PET-OMat-S (machine-learned potential) gives BCW [#187] (remark: without LO-TO splitting) a top optical phonon of 1122 cm⁻¹.

PET-OMAD-S (machine-learned potential) predicts that Al2Ga4N5P [#156] ((0001)-plane biaxial strain: +1.2%) has a volume of 12.4 Å³ per atom.

DFT (PBE) gives a 2D sheet of SSeSn an energy of formation of -0.34 eV per atom.

DFT (PBEsol) predicts that Ti2SiGe [Pmmm] (+1.6% uniaxial strain along [100]) has a density of states within about 0.2 eV of the Fermi level of 0.576 states/eV per atom, an energy relative to the unstrained cell of 1.136 meV/atom and a uniaxial stress, positive in tension of 1.640 GPa.

DFT-LDA predicts that ordered In0.75Ga0.25Se [#156] (+1% axial strain along [0001] at fixed cross-section) has a hole mass (harmonic mean over directions) of 0.110 m_e, an energy relative to the unstrained cell of 0.292 meV/atom and a uniaxial stress, positive in tension of 0.327 GPa.

r²SCAN+D4 gives trigonal Te [P3121] (-4.5% uniaxial strain along [1-100]) an energy relative to the unstrained cell of 4.134 meV/atom and a uniaxial stress, positive in tension of -0.871 GPa.

mBJ gives HgPbSeTe [#160] a mean electron mass of 0.14 electron masses.

DFT (PBEsol) gives cubic CrF3K (P = 2 GPa) a density of states within about 0.2 eV of the Fermi level of 0.177 states/eV per atom, a spin polarisation near the Fermi level of 100 % and a largest spin moment on one atom of 3.505 μB. In the lab, CrF3K (monoclinic perovskite (I112/m), C2/m) at ambient pressure shows an ordered moment of 3.34 μB (for Cr, 10 K, neutron powder diffraction).

DFT (PBEsol) predicts that CaO6PbSn2 [#123] has a density of 7.311 g/cm³, a mean distance to the nearest neighbour of 2.179 Å, a lattice constant a of 4.040 Å, a lattice constant c of 8.082 Å and a mean distance from the Pb site to its 12 nearest neighbours of 2.891 Å.

DFT (PBE) gives FeNaSn [#194] (remark: not the ground state) a density of states within about 0.2 eV of the Fermi level of 1.206 states/eV per atom, a spin polarisation near the Fermi level of -70.83 % and a largest spin moment on one atom of 2.588 μB.

DFT (PBEsol) gives Ag4Au3In5 [#8] ((010)-plane biaxial strain: -1.5%) a density of states within about 0.4 eV of the Fermi level of 0.281 states/eV per atom and a mean in-plane stress, positive in tension of -2.343 GPa.

MACE-MPA-0+D3(BJ) (machine-learned potential) predicts that Al2LaLuO6 [#123] has a volume of 10.2 Å³ per atom.